LaCo3CuC (P6/mmm), Ge substituting for C, 1 in 6 by r2SCAN+SOC -> N(E) within ~0.4 eV of EF 0.790 states/eV per atom
Gd2Co7-type La2Ni7 by r²SCAN -> N(E) within ~0.4 eV of EF 0.800 states/eV per atom, spin polarization near the Fermi level -31.85 %, largest local spin magnetic moment μ_spin 0.449 Bohr magnetons [expt.: La2Ni7 (hexagonal Ce2Ni7 type, P63/mmc): ordered moment = 0.08 μB (powder, for Ni, magnetization curves)]
ZrCoZn (P31m), Au substituting for Co (9-fold site), 1 in 9 by BEEF-vdW -> N(E) within ~0.4 eV of EF 0.835 states/eV per atom, spin polarization near the Fermi level -2.59 %, largest local spin magnetic moment μ_spin 0.491 Bohr magnetons
CrTi3TaC5 (R3m) by MGGAC -> N(E) within ~0.4 eV of EF 0.257 states/eV per atom, spin polarization near the Fermi level 41.82 %, largest local spin magnetic moment μ_spin 2.422 Bohr magnetons
Au3Cu4Mn (Pmma, #51), Zn_Mn, sublattice concentration 1/4 by r2SCAN+rVV10 -> N(E) within ~0.4 eV of EF 0.319 states/eV per atom, spin polarization near the Fermi level -10.64 %, net spin magnetic moment per cell 12.9 Bohr magnetons, largest local spin magnetic moment μ_spin 4.218 Bohr magnetons
dicobalt germanide (Pnma, #62) by PBEsol -> N(E) within ~0.4 eV of EF 1.117 states/eV per atom, spin polarization near the Fermi level -14.63 %, largest local spin magnetic moment μ_spin 0.508 Bohr magnetons
N4TiV2Zr (R-3m, #166) by HSE06 -> N(E) within ~0.4 eV of EF 0.461 states/eV per atom
Hf8C3N2 (C2/m), neutral C vacancy (site 2 of 2), 26-atom cell by r²SCAN -> N(E) within ~0.4 eV of EF 0.489 states/eV per atom
anti-ThCr2Si2-type BiLa2O2, Pd_Bi, sublattice concentration 1/5 by PBEsol -> N(E) within ~0.4 eV of EF 0.196 states/eV per atom
Ir2SnU2 (P4/mbm, #127) by PBEsol -> N(E) within ~0.4 eV of EF 2.111 states/eV per atom, spin polarization near the Fermi level 45.61 %, largest local spin magnetic moment μ_spin 0.867 Bohr magnetons
Ga3LaNi (I4mm, #107), Y_La, sublattice concentration 1/5 by r2SCAN+SOC -> N(E) within ~0.4 eV of EF 0.452 states/eV per atom
As2Ga3In3N4 (Cm, #8), neutral In_Ga (next to 4 N), 36 atoms per supercell by PBEsol -> N(E) within ~0.4 eV of EF 0.086 states/eV per atom
Ta3Pt (Pm-3n) by PBEsol -> N(E) within ~0.4 eV of EF 0.993 states/eV per atom
L12 Pd3Ti (Pm-3m, #221) by LDA (remark: doubtful: the average over energy may be far from the value at the Fermi level itself, and can even change the other way) -> N(E) within ~0.4 eV of EF 0.919 states/eV per atom
Ca2MgO6Ru (C2/m, #12), neutral V_Ru, 40 atoms per supercell by r²SCAN -> N(E) within ~0.4 eV of EF 0.267 states/eV per atom, net spin magnetic moment per cell 0.000 Bohr magnetons, largest local spin magnetic moment μ_spin 0.796 Bohr magnetons
Ta3Co (Pm-3n) by MGGAC -> N(E) within ~0.4 eV of EF 0.671 states/eV per atom
Ge2Sc5Te2 (Cmce, #64), neutral V_Sc (14-fold site), 36 atoms per supercell by LDA -> N(E) within ~0.4 eV of EF 0.784 states/eV per atom
Ge3MoNb4 (I4/mcm, #140) by HSE06 -> N(E) within ~0.4 eV of EF 0.467 states/eV per atom
Rh6NiAl5 (Cmmm) by PBEsol -> N(E) within ~0.4 eV of EF 0.537 states/eV per atom, spin polarization near the Fermi level -25.62 %, largest local spin magnetic moment μ_spin 0.538 Bohr magnetons
AlHfZr4 (Amm2, #38) by r²SCAN -> N(E) within ~0.4 eV of EF 0.834 states/eV per atom, ΔE_mix vs. P-62m Hf5Al and P-62m Zr5Al 1.167 meV per atom
WAs2 (C2/m), Br substituting for As (6-fold site), 8.33% Br by rev-vdW-DF2 -> N(E) within ~0.4 eV of EF 0.490 states/eV per atom
Cd2RaSb2 (P-3m1, #164), In_Cd, sublattice concentration 1/12 by PBEsol -> N(E) within ~0.4 eV of EF 0.168 states/eV per atom
Fe4Si4Y3 (I-43m, #217), neutral Y_Fe, 33 atoms per supercell by r²SCAN -> N(E) within ~0.4 eV of EF 0.609 states/eV per atom
La2Rh4ZnGe3 (P-4m2), neutral La vacancy, 30-atom cell by r2SCAN+SOC -> N(E) within ~0.4 eV of EF 0.531 states/eV per atom
CuPS (Pnma, #62) by PBEsol+D3 -> N(E) within ~0.4 eV of EF 0.109 states/eV per atom
Ca2HfIr3 (P63/mmc, #194), W_Hf, 16.7% W-doped by HSE06 -> N(E) within ~0.4 eV of EF 0.458 states/eV per atom
Al2FeRh3 (P4/mmm, #123), Mn_Fe, sublattice concentration 1/4 by SOGGA -> N(E) within ~0.4 eV of EF 0.497 states/eV per atom, spin polarization near the Fermi level -43.68 %, net spin magnetic moment per cell 17.27 Bohr magnetons, largest local spin magnetic moment μ_spin 3.735 Bohr magnetons
Ti3Mn5In (Imm2) by WC -> N(E) within ~0.4 eV of EF 0.938 states/eV per atom
dizirconium carbide (P-3m1, #164) by vdW-DF-cx -> N(E) within ~0.4 eV of EF 0.842 states/eV per atom
Pt2Y3Zn9 (C2/m, #12), neutral V_Y (next to 2 Pt and 14 Zn), 28 atoms per supercell by vdW-DF -> N(E) within ~0.4 eV of EF 0.471 states/eV per atom
SeTeW, Ga_W in a sheet, 25% Ga-doped by mTASK -> N(E) within ~0.4 eV of EF 0.256 states/eV per atom
CeRuSi3 (I4mm) by HSE06 -> N(E) within ~0.4 eV of EF 0.479 states/eV per atom